Al1 Fe2 Pt1 in F-43m by r²SCAN → volume per atom 13.1 Å³/atom
Bi2 Sc3 Se1 in Fddd by r²SCAN → volume per atom 24.8 Å³/atom
Ag1 Ga3 Y1 in I4mm by r²SCAN → volume per atom 19.2 Å³/atom
C12H9EuN2O8 in Cc by r²SCAN+rVV10 → volume per atom 10.3 Å³/atom
C18H16Cl4N2O2 in P-1 by r²SCAN+rVV10 → volume per atom 10.4 Å³/atom; vs measured: volume 11.04 Å³/atom (273 K, diffraction)
ordered SrRh2Sn1.5Ge0.5 in P-4m2 by r²SCAN → volume per atom 21.4 Å³/atom
Co4 Ir1 Ti1 in F-43m by r²SCAN → volume per atom 12.1 Å³/atom
Gd1 Na2 O6 Os1 in C2/m by r²SCAN → volume per atom 12.9 Å³/atom